Computed values

We ran r2SCAN meta-GGA on a 2D sheet of ordered In$_{0.5}$Ga$_{0.5}$Se [P3m1] (3-layer slab) and found that its theoretical bandgap is 1.29 eV.
When ZrNbV$_4$Ir$_2$ [Pm] is calculated with DFT (PBEsol), the theoretical bandgap is 0.00 eV.
When a sheet of WMoSSe3 [Pm] (2 layers) is calculated with r²SCAN+D3(BJ), the theoretical bandgap is 1.19 eV.
When the (101) facet of Hf$_2$MnB$_2$ [P4/mbm] (4.4 Å thick film) is calculated with HSE06 hybrid DFT, the theoretical bandgap is 0.00 eV.
When the (111) facet of La$_2$NiGa$_6$ [Fm$\bar{3}$m] (5.1 Å thick film) is calculated with r²SCAN+rVV10, the theoretical bandgap is 0.00 eV.
When the (100) facet of Mg$_3$Rh$_2$Zn$_4$ [C2/m] (16.6 Å thick film) is calculated with HSE12s, the theoretical bandgap is 0.00 eV.
We ran vdW-DF-C09 on the (110) surface of Fe2CoPd3 [P4/mmm] (3.7 Å film) and found that its theoretical bandgap is 0.00 eV.
When GaAl$_2$PSb$_2$ [Imm2] is calculated with r²SCAN+D3(BJ)-ATM+SOC, the theoretical bandgap is 0.67 eV.
We ran GW (G0W0@r²SCAN) on Ba$_2$V$_2$O$_7$ [C2/m] and found that its theoretical bandgap is 6.04 eV. In experiments on Ba2V2O7 (P-1), the band gap is 3.09 eV (powder, UV-visible absorption edge).
We ran DFT-LDA on the (100) facet of Ti$_4$MoIr$_3$ [I4/mmm] (4.4 Å thick film) and found that its theoretical bandgap is 0.00 eV.
We ran r2SCAN meta-GGA on half-Heusler TiNiGe and found that its theoretical bandgap is 0.75 eV.
We ran HISS on the (100) facet of NbRh$_2$Zn [I4/mmm] (4.0 Å thick film) and found that its theoretical bandgap is 0.00 eV.